First-principles data

crystal & symmetry & system & functional & remark & result & experiment \\
\hline
CaZnTeSO₈ & P3m1, no. 156 & - & DFT (r2SCAN) & - & density 3.876 g/cm³; mean distance to the nearest neighbour 1.739 Å; lattice constant a 5.450 Å; lattice constant c 6.547 Å; mean distance from the Zn site to its 6 nearest neighbours 2.085 Å & - \\
K4Ta3NbO12 & Im-3m & +1% biaxial strain in the (111) plane & r2SCAN-L & - & volume 13.0 Å³/atom & - \\
ZrMo2O8 & P-3m1 & +2% uniaxial strain along [1-100] & HSE06+D3 & - & mean transverse strain -1.266 % & - \\
MoPd₈ & I4/mmm, no. 139 & +1.5% biaxial strain in the (001) plane & DFT (r2SCAN) & - & strain normal to the (001) plane -1.991 % & - \\
Ca₂Ti₂SnO₈ & C2/m, no. 12 & -1.5% uniaxial strain along [001] & DFT (r2SCAN) & - & energy relative to the unstrained cell 1.779 meV/atom; uniaxial stress, positive in tension -2.917 GPa & - \\
AgSeO3 & P21/m & - & DFT (r2SCAN) & - & lowest optical phonon at the zone centre (negative if imaginary) 22.45 cm⁻¹ & - \\
HfHgGa₂ & P4/mmm, no. 123 & - & hybrid DFT (HSE06) & - & density of states within about 0.2 eV of the Fermi level 0.279 states/eV per atom; mean Fermi velocity 8.613 10⁵ m/s & - \\
Pb₃Zn₅S₆Te₂ & P3m1, no. 156 & - & HISS+SOC & - & calculated band gap 0.00 eV & - \\
Zr₆Co₄Si₃Ge₃ & Amm2, no. 38 & - & DFT (r2SCAN) & - & calculated band gap 0.00 eV & - \\
ZrTaNbMoS₈ & Pmm2, no. 25 & - & HSE06+D3(BJ) & - & energy of formation -1.27 eV/atom & - \\
NbRh & Pmma, no. 51 & - & DFT-PBEsol & - & volume 15.4 Å³/atom & volume 15.25 Å³/atom (diffraction) \\
C₄H₈N₂S₃ & P2₁, no. 4 & at 3 GPa & DD-r2SCANH & - & calculated band gap 3.05 eV & - \\
Mg₂ZrPbO₆ & R3, no. 146 & - & DFT-PBEsol & - & mean electron mass 0.51 m_e & - \\
RbAsF₄ & C2, no. 5 & - & rev-vdW-DF2 & doubtful: it includes the strain energy of another functional's geometry & energy of formation -2.38 eV/atom & - \\
SiSn & P6₃mc, no. 186 & - & MACE-MPA-0 (machine-learned potential) & - & volume 27.4 Å³/atom & - \\
CsS₃Br & R3m, no. 160 & - & DFT-PBEsol & - & volume 32.6 Å³/atom & - \\